Computed values

With PBEsol+SOC, we obtain for MnSiAl2 (I4/mmm) a net moment of 0.57 μB/atom.
Calculations on Fe2PdPtTe8 (C2/m) (+1% biaxial strain parallel to (001)) with v2-sregTM yield a net moment of 0.17 μB/atom.
Calculations on CuFeBr2I2 (P1) (+2% biaxial strain parallel to (001)) with HSE06 yield a net moment of 0.00 μB/atom.
With LDA, we obtain for O (P41212) a net moment of 1.00 μB/atom.
Calculations on Na2MnSnS4 (I-4) (at the lattice parameters of Na2MnSnSe4) with vdW-DF-cx yield a net moment of 0.00 μB/atom.
With vdW-DF2, we obtain for MnFeCo2Ni (Fmm2) (+1.2% biaxial strain parallel to (001)) a net moment of 1.37 μB/atom.
With HSE12s, we obtain for Ba2FePbO6 (Fm-3m) (at 3 GPa) (remark: not the ground state) a net moment of 0.40 μB/atom.
With PBEsol, we obtain for V3FeAl2C2 (P3m1) (-2% biaxial strain in the (0001) plane) a net moment of 0.20 μB/atom.
With LDA, we obtain for V2RuNi2Si4 (P3m1) a net moment of 0.06 μB/atom.
With PBEsol, we obtain for V2CrN (P63/mmc) (at the lattice parameters of Ti2CrN) a net moment of 0.36 μB/atom.
Calculations on DyInCu3Au (R3m) with HSE06 yield a net moment of 0.84 μB/atom.
Calculations on CoRuCrO4 (Imma) with r2SCAN yield a net moment of 0.06 μB/atom.
With r2SCAN, we obtain for FeNi5 (Cmmm) a net moment of 1.08 μB/atom.
Calculations on IrNiPd4 (Amm2) with BLYP yield a net moment of 0.37 μB/atom.
With PBEsol, we obtain for UPdAs2 (P4/nmm) a net moment of 0.30 μB/atom.
Calculations on V2CrS4Se2 (P3m1) with LDA (remark: doubtful: the smearing may have much effect on the result) yield a net moment of 0.00 μB/atom.
Calculations on FrCrS2 (R-3m) (parallel magnetic moments) with HSE06 yield a net moment of 0.75 μB/atom.
With SOGGA11, we obtain for VTi2Si2C5 (P3m1) a net moment of 0.00 μB/atom.
Calculations on Ta2Cr3Fe (R-3m) with LDA yield a net moment of 0.26 μB/atom.
Calculations on C36H22Br3N10 (P-1) with HISS yield a net moment of 0.01 μB/atom.
With r²SCAN+D3(BJ), we obtain for WV2S2Se4 (P3m1) (under +4.5% shear between [11-20] and [1-100]) a net moment of 0.22 μB/atom.
With r2SCAN, we obtain for NiTiO3 (nickel titanate) (R32) (remark: not the ground state) a net moment of 0.40 μB/atom. In experiments on NiTiO3 (R-3), the saturation moment per atom is 0.446 μB (in a saturating field, 1.5 K, pulsed-field magnetisation).
Calculations on ErCuO3 (R-3c) with r2SCAN (remark: not the ground state) yield a net moment of 0.60 μB/atom.
Calculations on Hf2VS2Se4 (P3m1) with r²SCAN+rVV10 yield a net moment of 0.12 μB/atom.